Computed values

Crystal  Space group  Case  lab value  Method  Remark  Highest Γ-point phonon frequency [cm-1]
KSrIn3P4  P-43m  -  -  MACE-MPA-0 (machine-learned potential)  without LO-TO splitting  370
LiAlH4  P-43m  +1.5% biaxial strain in the (110) plane  unstrained LiAlH4 (alpha, monoclinic, P21/c): highest zone-centre phonon = 1829 cm⁻¹ (powder, 300 K, Raman spectroscopy)  PBEsol  without LO-TO splitting  1875
HfMoTi2O8  P422  -  -  MACE-MPA-0 (machine-learned potential)  without LO-TO splitting  677
TaRuCN  P4/mmm  -  -  PET-MAD-S 1.6 (machine-learned potential)  without LO-TO splitting  432
Na2HgO2 (sodium mercury oxide)  I4/mmm  +2.4% shear strain between [100] and [001]  -  PET-OMat-S (machine-learned potential)  without LO-TO splitting  611
hexagonal-diamond germanium  -  +0.8% uniaxial strain along [11-20]  unstrained Ge (4-layer polytype, P63/mmc): highest zone-centre phonon = 299 cm⁻¹ (powder, Raman)  Tersoff (force field)  without LO-TO splitting  329
h-boron nitride  -  -1% uniaxial strain along [1-100]  unstrained BN (hexagonal, AA' stacking, P63/mmc): highest zone-centre phonon = 1366 cm⁻¹ (Raman spectroscopy)  rev-vdW-DF2  without LO-TO splitting  1375
Au2CuSn3  C2/m  -  -  PET-MAD-S 1.6 (machine-learned potential)  without LO-TO splitting  203
Na3AuO  Pm-3m  -  -  PW91  without LO-TO splitting  347
ordered Mg0.5Zn0.5O  P-4m2  +2.4% biaxial strain in the (100) plane  -  PET-MAD-S 1.6+D3(BJ) (machine-learned potential)  without LO-TO splitting  534
Y2MnSe4 (yttrium manganese selenide)  Fd-3m  -  -  PBE  without LO-TO splitting  225
HfTiC2  P4/mmm  -  -  PET-MAD-S 1.6 (machine-learned potential)  without LO-TO splitting  640
Heusler FeCo2In  Fm-3m  at 3 GPa  -  PBEsol  without LO-TO splitting  253
AlN (aluminum nitride)  Fm-3m  -0.8% biaxial strain in the (111) plane  AlN (F-43m): highest zone-centre phonon = 646 cm⁻¹ (film, infrared spectroscopic ellipsometry)  MEAM (force field)  without LO-TO splitting  474
LiBaAs (lithium barium arsenide)  P-6m2  +2.4% biaxial strain in the (0001) plane  -  r2SCAN  doubtful; without LO-TO splitting  404
intermetallic NbAg7  Im-3m  -  -  PBE  without LO-TO splitting  175
ordered W0.5Mo0.5S2  -  ultrathin sheet  -  LDA  without LO-TO splitting  466
AgInCl4 (silver indium chloride)  C2/m  +1.5% biaxial strain in the (100) plane  -  PBE+D3(BJ)  without LO-TO splitting  276
ordered WSe0.5Te1.5  -  ultrathin sheet, +3% uniaxial strain in its plane, at right angles to a shortest lattice vector, other dimensions held  -  PET-OMat-S (machine-learned potential)  without LO-TO splitting  256
ordered Cs0.5Na0.5H  R-3m  -  -  PBEsol  without LO-TO splitting  793
MoSe2 (molybdenum diselenide)  -  ultrathin sheet, +0.5% uniaxial strain along a shortest lattice vector  -  Stillinger-Weber (force field)  without LO-TO splitting  403
Sc6AlN7 (scandium aluminum nitride)  C2/m  -  -  SevenNet-l3i5 (machine-learned potential)  without LO-TO splitting  667
TiMoN2 (titanium molybdenum nitride)  Pmm2  -  -  SevenNet-0 (machine-learned potential)  without LO-TO splitting  523
ordered Mg0.5Cd0.5C6  P6/mmm  -  -  PET-OMAD-S (machine-learned potential)  without LO-TO splitting  1425
CdI2-type tin diselenide  -  +0.75% uniaxial strain along [11-20]  -  revPBE+D3(BJ)  without LO-TO splitting  240
BaGeCO  P3m1  -  -  MACE-MPA-0+D3(BJ) (machine-learned potential)  without LO-TO splitting  450
MgHfAs2 (magnesium hafnium arsenide)  R-3m  -  -  PBE  without LO-TO splitting  233
WMoS6  P4/mmm  -  -  PET-MAD-S 1.6 (machine-learned potential)  without LO-TO splitting  436
fluorite-type CoSi2  Fm-3m  -  -  PBE  without LO-TO splitting  330
LuAlP2 (lutetium aluminum phosphide)  P3m1  -  -  PBE  without LO-TO splitting  395
B2NP  R3m  -  -  MACE-MPA-0 (machine-learned potential)  without LO-TO splitting  767
Ge3CO8  C2  -  -  PBEsol  without LO-TO splitting  1066